crystal & symmetry & system & method & remark & result & experiment \\
\hline
Ba2PtAuN & P4/mmm & 197Au Mössbauer spectrum & r²SCAN+rVV10 & - & nuclear quadrupole splitting of Au -0.79 mm/s; Vzz(Au) -7.48 ×10²¹ V/m²; electric field gradient asymmetry η at the gold nucleus 0.00 & - \\
AgCu2AsS4 & I-42m & interstitial S & hybrid DFT (HSE06) & - & trap level Et − Ev (0/+) 0.32 eV; trap depth Ec − Et (0/+) 0.88 eV & - \\
β-SiB3 & - & gallium replacing silicon (Ga_Si), site multiplicity 8, Wyckoff letter h, frac. coords 0 0.15 0.0 & DD-RSH-CAM & - & trap level Et − Ev (0/+) 0.30 eV; trap depth Ec − Et (0/+) 1.84 eV; trap level Et − Ev (-/0) 0.96 eV; trap depth Ec − Et (-/0) 1.18 eV & - \\
Ge2 N3 Na1 & Cmc21 & - & DFT (r2SCAN) & - & upper bound on the theoretical polarization switching field 59.1 MV/cm & - \\
ClNdO & P4/nmm & substitutional Fe on the Nd site & r²SCAN with HSE06 band edges & 4f levels left out & trap depth Ec − Et (2-/-) 0.15 eV & - \\
rutile SnO2 & P42/mnm & interstitial potassium (K_i) & r²SCAN with HSE06 band edges & - & trap level Et − Ev (0/+) 2.81 eV; trap depth Ec − Et (0/+) 0.02 eV & - \\
O4 V1 Y1 & I41/amd & geometry optimized with r2SCAN & G0W0@PBE & - & calculated band gap 4.96 eV & optical gap 3.78 eV (at an unstated temperature, by optical absorption, on a single crystal) \\
Fe1 Ni1 Se2 & P-4m2 & - & r²SCAN + spin-orbit coupling & - & Fe orbital moment for magnetization along the c axis 0.048 μB; Fe orbital moment for magnetization along the b axis 0.068 μB & - \\
rutile HfO2 & - & niobium replacing hafnium (Nb_Hf), in the growth regime where the defect forms most readily & r²SCAN with HSE06 band edges & - & formation energy for EF in the middle of the band gap -0.50 eV & - \\
non-crystalline Se0.53Te0.31As0.16 & - & - & DFT (r2SCAN) & - & static relative permittivity 14.297 & - \\
trigonal SiO2(10-10)/orthorhombic RuAs2(010) & - & - & r²SCAN+rVV10 & - & W_sep 1.14 J m-2; interfacial dipole shift 0.48 eV & - \\
In1 S4 Sc6 & Cmcm & - & DFT (r2SCAN) & - & hyperbolic bandwidth 0.00 eV & - \\
Ag1 La1 S1 Sr1 Te2 & Cmcm & - & HSE06 + spin-orbit coupling & - & intrinsic thermopower at 600 K -7 μV K⁻¹ & - \\
Bi3 In1 Te6 & R3m & p-type transport & HSE06 + spin-orbit coupling & - & peak τ-scaled power factor σS²/τ at 300 K under the constraint abs(S) ≥ 100 μV K⁻¹ 2.2 ×10¹⁰ W/(m K² s); peak τ-scaled power factor σS²/τ at 600 K under the constraint abs(S) ≥ 100 μV K⁻¹ 8.8 ×10¹⁰ W/(m K² s) & - \\
L10 PdPt & - & - & DFT (r2SCAN) & - & Vzz(Pt) -0.36 ×10²¹ V/m²; electric field gradient asymmetry η at the platinum nucleus 0.00 & - \\
cubic LaNi2(111)/D0a TaNi3(100) & - & - & r²SCAN+rVV10 & - & CPD -1.78 eV & - \\
Au1 Th1 & Cmcm & 197Au Mössbauer spectrum & DFT (r2SCAN) & - & nuclear quadrupole splitting of Au 2.65 mm/s; Vzz(Au) 24.0 ×10²¹ V/m²; electric field gradient asymmetry η at the gold nucleus 0.50 & - \\
Au1 In2 La3 Mg1 Pt2 & Amm2 & 197Au Mössbauer spectrum & DFT (r2SCAN) & - & nuclear quadrupole splitting of Au -0.85 mm/s; Vzz(Au) -7.86 ×10²¹ V/m²; electric field gradient asymmetry η at the gold nucleus 0.29 & - \\
S1 Zn1 & P3m1 & free carriers (electrons) & r²SCAN + spin-orbit coupling & - & maximum power factor divided by relaxation time at 300 K 1.8 ×10¹⁰ W/(m K² s); maximum power factor divided by relaxation time at 600 K 4.7 ×10¹⁰ W/(m K² s); maximum power factor divided by relaxation time at 900 K 8.0 ×10¹⁰ W/(m K² s) & - \\
Au1 Ba6 Pd3 & P21/m & 197Au Mössbauer spectrum & DFT (r2SCAN) & - & nuclear quadrupole splitting of Au -0.77 mm/s; Vzz(Au) -7.23 ×10²¹ V/m²; electric field gradient asymmetry η at the gold nucleus 0.06 & - \\
Cu3 O19 Ta7 & P63/m & p-type transport & hybrid DFT (HSE06) & - & Seebeck coefficient at 300 K and a carrier concentration of 1e+18 cm⁻³ 668 μV K⁻¹; Seebeck coefficient at 300 K and a carrier concentration of 1e+19 cm⁻³ 471 μV K⁻¹; Seebeck coefficient at 300 K and a carrier concentration of 1e+20 cm⁻³ 277 μV K⁻¹; Seebeck coefficient at 300 K and a carrier concentration of 1e+21 cm⁻³ 110 μV K⁻¹ & - \\
ScCu2Ga/AlGaSb2(001) contact & - & - & DFT (r2SCAN) & - & specific interfacial energy 0.02 J m-2 & - \\
Mn2Ni5Ga & I4/mmm & - & r²SCAN + spin-orbit coupling & - & magnetocrystalline anisotropy constant -0.41 MJ/m³; magnetocrystalline anisotropy energy -0.078 meV per magnetic atom & - \\
Ba2 Ir1 O5 & Pnma & - & DFT (r2SCAN) & - & Vzz(Ir) -21.3 ×10²¹ V/m²; electric field gradient asymmetry η at the iridium nucleus 0.02; modulus of the iridium nuclear quadrupole coupling e²Qq/h 420 MHz; highest zero-field quadrupole resonance frequency of the Ir nuclei 210 MHz & - \\